Computed values

crystal & symmetry & system & functional & remark & result & experiment \\
\hline
blue gold (AuIn$_{2}$) & - & +2% uniaxial strain along [110] & DFT (PBEsol) & - & electron-phonon interaction constant lambda 0.399; electron mean free path at 300 K 15.10 nm & - \\
osbornite (TiN) & - & at 4.5 GPa & DFT (PBEsol) & - & electron-phonon interaction constant lambda 0.650; electron mean free path at 300 K 4.634 nm & - \\
MoP & P-6m2 & +1.5% uniaxial strain along [1-100] & DFT (PBEsol) & - & electron-phonon interaction constant lambda 0.267; electron mean free path at 300 K 10.89 nm & - \\
cubic NbC & - & - & DFT (PBEsol) & doubtful: the k-mesh, or the interpolation on it, may be too coarse & electron-phonon interaction constant lambda 0.803; electron mean free path at 300 K 4.095 nm & electron–phonon coupling constant = 0.6 (rock salt, powder, by McMillan's formula, specific heat and Tc with McMillan formula) \\
B2 RuAl & - & - & DFT (r2SCAN) & - & electron-phonon interaction constant lambda 0.390; electron mean free path at 300 K 8.736 nm & - \\
rock salt ScSb & - & - & DFT (PBEsol) & - & electron-phonon interaction constant lambda 0.116; electron mean free path at 300 K 25.59 nm & - \\
L12 YIn$_{3}$ & - & at 4 GPa & DFT (PBEsol) & - & electron-phonon interaction constant lambda 0.396; electron mean free path at 300 K 11.20 nm & - \\
V & Im-3m & at 16 GPa & DFT (PBEsol) & doubtful & electron-phonon interaction constant lambda 1.437 & V (Im-3m) at ambient pressure: electron–phonon coupling constant = 0.6 (empirical, from tunnelling, Tc and specific heat) \\
rock salt ScS & Fm-3m & at 8 GPa & DFT (PBEsol) & doubtful & electron-phonon interaction constant lambda 0.604 & ScS (rocksalt, Fm-3m) at ambient pressure: electron–phonon coupling constant = 0.61 (ceramic, by McMillan's formula, specific heat with McMillan formula) \\
beta-LiAl & Fd-3m & +2% uniaxial strain along [110], other dimensions held & DFT (r2SCAN) & - & electron-phonon interaction constant lambda 0.224; electron mean free path at 300 K 16.54 nm & - \\
B2 ScAg & Pm-3m & at 10 GPa & DFT (r2SCAN) & - & electron-phonon interaction constant lambda 0.368; electron mean free path at 300 K 5.682 nm & - \\
hexagonal close-packed Y & - & -1.5% biaxial strain in the (11-20) plane & DFT (r2SCAN) & - & electron-phonon interaction constant lambda 0.727; electron mean free path at 300 K 2.015 nm & unstrained Y (α, P63/mmc): electron–phonon coupling constant = 0.3 \\
Au & Fm-3m & +3% biaxial strain in the (110) plane, other dimensions held & DFT (PBEsol) & - & electron-phonon interaction constant lambda 0.233; electron mean free path at 300 K 25.26 nm & unstrained Au (Fm-3m): electron–phonon coupling constant = 0.13 (femtosecond pump-probe reflectivity) \\
famatinite Cu$_{3}$SbS$_{4}$ & I-42m & +1.5% shear strain between [110] and [001] & DFT (PBEsol) & doubtful & electron-phonon interaction constant lambda 0.261; electron mean free path at 300 K 6.616 nm & - \\
B2 CoGa & Pm-3m & - & DFT (r2SCAN) & - & electron-phonon interaction constant lambda 0.113; electron mean free path at 300 K 36.34 nm & - \\
B2 RhAl & Pm-3m & - & DFT (r2SCAN) & - & electron-phonon interaction constant lambda 0.116; electron mean free path at 300 K 59.82 nm & - \\
ZrOs & Pm-3m & - & DFT (r2SCAN) & - & electron-phonon interaction constant lambda 0.112; electron mean free path at 300 K 57.30 nm & - \\
fluorite-type AuGa$_{2}$ & - & - & DFT (r2SCAN) & - & electron-phonon interaction constant lambda 0.570; electron mean free path at 300 K 11.03 nm & electron–phonon coupling constant = 0.442 (fluorite, single crystal, by McMillan's formula, from measured Tc, assuming mu* = 0.1) \\
body-centered cubic Li & - & - & DFT (r2SCAN) & - & electron-phonon interaction constant lambda 0.432; electron mean free path at 300 K 12.95 nm & Li (phase not stated): electron–phonon coupling constant = 0.45 (point-contact (transport-like) lambda, free-electron model, point-contact spectroscopy) \\
CsCl-type RhMg & Pm-3m & - & DFT (PBEsol) & - & electron-phonon interaction constant lambda 0.184; electron mean free path at 300 K 16.12 nm & - \\
InPd & Pm-3m & - & DFT (r2SCAN) & - & electron-phonon interaction constant lambda 0.492; electron mean free path at 300 K 9.461 nm & - \\
B2 SrCd & - & +2.25% shear strain between [001] and [110] & DFT (PBEsol) & - & electron-phonon interaction constant lambda 0.345; electron mean free path at 300 K 7.945 nm & - \\
AuAlGa & F-43m & 1 + 1 superlattice & DFT (r2SCAN) & - & electron-phonon interaction constant lambda 0.442; electron mean free path at 300 K 14.38 nm & - \\
ordered Zr$_{0.75}$Ti$_{0.25}$N & Pm-3m & - & DFT (PBEsol) & - & electron-phonon interaction constant lambda 0.824; electron mean free path at 300 K 4.009 nm & - \\
rock-salt HfN & Fm-3m & - & DFT (PBEsol) & - & electron-phonon interaction constant lambda 0.724; electron mean free path at 300 K 6.034 nm & - \\
SiOs & Pm-3m & - & DFT (PBEsol) & - & electron-phonon interaction constant lambda 0.168; electron mean free path at 300 K 40.62 nm & - \\
face-centered cubic Pt & - & - & DFT (r2SCAN) & - & electron-phonon interaction constant lambda 0.702; electron mean free path at 300 K 5.140 nm & electron–phonon coupling constant = 0.6 (empirical, from tunnelling, Tc and specific heat) \\
LiMg & Cmme & 2 + 2 superlattice & DFT (r2SCAN) & - & electron-phonon interaction constant lambda 0.296; electron mean free path at 300 K 17.96 nm & - \\
SrSi & Cmcm & on the lattice of CaSi & DFT (PBEsol) & - & electron-phonon interaction constant lambda 0.196; electron mean free path at 300 K 9.490 nm & - \\
rock-salt SnAs & Fm-3m & - & DFT (r2SCAN) & - & electron-phonon interaction constant lambda 0.545; electron mean free path at 300 K 10.39 nm & electron–phonon coupling constant = 0.62 (by McMillan's formula, from transport and heat capacity measurements) \\
YB$_{6}$ & Pm-3m & at 5 GPa & DFT (PBEsol) & - & electron-phonon interaction constant lambda 1.163 & YB6 (hexaboride, Pm-3m) at ambient pressure: electron–phonon coupling constant = 0.9 (single crystal, tunnelling, tunneling spectroscopy) \\
TiAgCuAl & P4mm & - & DFT (PBEsol) & doubtful & electron-phonon interaction constant lambda 0.530 & - \\